First-principles data

Task: estimate the r2SCAN result for Ba2Ag3In4Sn (P-4m2).
Answer: ρ_calc 7.08 g/cm3

Task: estimate the HSE06 result for RhNb3S6 (P6322).
Answer: calculated electronic band gap 0.00 eV

Q: What does r2SCAN give for LiSr2Pt4Ge3 (P-4m2)?
A: The ε2^inter(3 eV) is 9.4 and the ε2^inter(5 eV) is 5.3.

Task: estimate the r²SCAN+U result for Ba2MnSi2O7 (No. 136).
Answer: maximum spin moment within an atomic sphere 4.09 μB and energy of the lowest competing magnetic order relative to the lowest altermagnetic order -0.7 meV per magnetic atom
When Ba2MnSi2O7 (P-421m) is measured, the ordered moment is 4.1 μB (powder, for Mn, neutron diffraction at 0.53 TN).

Task: estimate the r2SCAN result for chalcopyrite CuAlS2 (I-42d).
Answer: electron effective mass in the ab plane 0.34 mₑ and electron mass parallel to the c-axis 0.61 mₑ
In experiments on it, the electron mass is 0.12 m_e (single crystal, exciton reflectivity analysis).

Task: estimate the r2SCAN result for YAgAl3 (No. 107).
Answer: NN Ag–Al separation 2.47 Å and NN Y–Al separation 3.12 Å

Q: What does r2SCAN give for Bi2O3 (No. 137)?
A: The mh* (ab plane) is 2.0 mₑ and the hole effective mass along [001] is 2.6 mₑ.

Task: estimate the r2SCAN result for LaMgZn10 (No. 47).
Answer: La-5d N(EF) per eV per La atom 0.86, La-4f N(EF) per eV per La atom 0.075 and Zn-3d N(EF) per eV per Zn atom 0.007

Q: What does r2SCAN give for Tb2Ti2O5S2 (No. 139)?
A: The mh* (ab plane) is 0.51 mₑ.

Task: estimate the r2SCAN result for V6Mo5Cr (Cmmm).
Answer: n(V 3d) per atom summed over filled states 3.9, vanadium 3d band centre (filled states only, Fermi level at zero) -1.67 eV, n(Mo 4d) per atom summed over filled states 5.4, molybdenum 4d band centre (filled states only, Fermi level at zero) -2.21 eV, n(Cr 3d) per atom summed over filled states 5.1 and chromium 3d band centre (filled states only, Fermi level at zero) -1.79 eV

Q: What does r²SCAN+rVV10 give for BiSc4Te3 (No. 139)?
A: The NN Sc–Te separation is 2.93 Å and the NN Bi–Sc separation is 2.95 Å.

Task: estimate the r2SCAN result for Li2Mg3Au2Cd (No. 115).
Answer: volume per atom 17.5 Å^3/atom

Q: What does r²SCAN+rVV10 give for Cs3CaSn2Br9 (No. 164)?
A: The volume per atom is 38.0 Å^3/atom.

Task: estimate the r2SCAN result for LaNiPdGe2 (P4/nmm).
Answer: stiffness coefficient c11 193 GPa, stiffness coefficient c12 60.5 GPa, stiffness coefficient c13 98.4 GPa, stiffness coefficient c33 182 GPa, stiffness coefficient c44 69.1 GPa and stiffness coefficient c66 33.6 GPa

Q: What does r2SCAN give for Hf4MnSb2 (I4/mcm)?
A: The density of states at the Fermi energy is 0.54 per eV per atom.

Task: estimate the r2SCAN result for AuZn8 (I4/mmm).
Answer: ⟨V_Bader⟩(Au) 20.9 Å^3 and ⟨V_Bader⟩(Zn) 13.7 Å^3

Task: estimate the HSE06 result for SrPb5Br12 (No. 12).
Answer: calculated electronic band gap 3.40 eV

Q: What does HSE06 give for Sr2ScO3Cl (P4/nmm)?
A: The calculated smallest valence-to-conduction band separation at the same k-point is 5.79 eV and the calculated energy gap including spin-orbit interaction is 5.48 eV.

Q: What does r2SCAN give for Y2ScMg6 (P6/mmm)?
A: The ε2^inter(3 eV) is 6.8 and the ε2^inter(5 eV) is 5.5.

Q: What does r2SCAN give for η-Zr4Ru2N?
A: The stiffness coefficient c11 is 300 GPa, the stiffness coefficient c12 is 129 GPa and the stiffness coefficient c44 is 83.2 GPa.

Task: estimate the r²SCAN+rVV10 shifted to the HSE06 gap result for GaTeSe2 (Pm).
Answer: n(589 nm) at 4° from the a axis 3.67, refractive index for 589 nm light polarised parallel to the b-axis 3.91 and index of refraction at 589 nm almost perpendicular to the ab-plane 4.21

Task: estimate the r2SCAN result for MgRh2Sb (No. 225).
Answer: unscreened Drude plasma energy 4.89 eV, lowest plasmon energy ħω_pl 17.85 eV, total solar absorptance of an opaque surface 49 %, visible light transmission (VLT) through a 10 nm film 33 % and average interband contribution to Im(ε) in the 800–2500 nm range 18

Q: What does r2SCAN give for Sc2IrAgGa4 (No. 38)?
A: The n(Sc 3d) per atom summed over filled states is 1.8, the scandium 3d band centre (filled states only, Fermi level at zero) is -1.96 eV, the n(Ir 5d) per atom summed over filled states is 8.1, the iridium 5d band centre (filled states only, Fermi level at zero) is -2.76 eV, the n(Ag 4d) per atom summed over filled states is 9.6 and the silver 4d band centre (filled states only, Fermi level at zero) is -5.95 eV.

Task: estimate the r2SCAN result for ScCu4In (F-43m).
Answer: ε2^inter(3 eV) 12 and ε2^inter(5 eV) 9.1